tsumoite (bismuth monotelluride), +2.4% (0001) biaxial strain
functional: DFT (LDA)
theoretical band-gap energy: 0.0 eV

CuVSSe (space group Pmm2, orthorhombic)
functional: RPBE
theoretical band-gap energy: 0.0 eV

RbCa4AsO3 (space group P-6m2, hexagonal)
functional: DFT-r2SCAN
theoretical band-gap energy: 1.7 eV

ordered Cd0.75Hg0.25S0.75Se0.25 (space group Pm, monoclinic), +3% strain along the [001] axis, no transverse cell relaxation
functional: B3PW91
theoretical band-gap energy: 1.5 eV

PtPdTe2Se2 (space group Pm, monoclinic), uniaxially strained by +2.4% along [010]
functional: LAK
theoretical band-gap energy: 0.0 eV

BeO (space group F-43m), +1.6% biaxial strain in the (111) plane, other dimensions held
functional: WC
theoretical band-gap energy: 6.6 eV
measured: unstrained BeO (wurtzite, P63mc): band gap 10.5 eV (approximate value)

FeCoPd2 (space group Fm-3m, cubic)
functional: rSCAN
theoretical band-gap energy: 0.0 eV

TiNbRu4Al2 (space group P4/mmm, tetragonal), +1% (001) biaxial strain
functional: LAK
theoretical band-gap energy: 0.0 eV

As2STe2, atomically thin sheet
functional: DFT-PBEsol
theoretical band-gap energy: 0.7 eV

RuC2 (space group Immm, orthorhombic), fixed RuB2 cell
functional: MS2
theoretical band-gap energy: 0.0 eV

GaAl2As3 (space group P3m1)
functional: DFT-r2SCAN
theoretical band-gap energy: 1.6 eV

laurite (ruthenium(IV) sulfide), pyrite-type starting structure
functional: B3LYP
theoretical band-gap energy: 2.2 eV
measured: band gap 1.38 eV

ordered InP0.4As0.6 (space group Imm2, orthorhombic), -1% (010) biaxial strain
functional: PBEsol0
theoretical band-gap energy: 1.0 eV
measured: InP0.4As0.6 (alloy, F-43m): band gap 0.79 eV (film, 77 K, photoluminescence)

Mg2Zn3O5 (space group R3m), -2% uniaxial strain along [0001]
functional: DFT-PBE
theoretical band-gap energy: 1.4 eV
measured: Zn0.6Mg0.4O (alloy, wurtzite, P63mc): optical gap 4.35 eV (film, 298 K, direct-gap plot, excitonic edge, barrier layer, optical transmittance)

InAl2As2Sb (space group Imm2, orthorhombic), uniaxially strained by -2% along [001]
functional: r²SCAN+D3(BJ)
theoretical band-gap energy: 1.0 eV

ordered Sn0.5Si0.5C (space group P-4m2, tetragonal)
functional: r²SCAN+rVV10
theoretical band-gap energy: 1.4 eV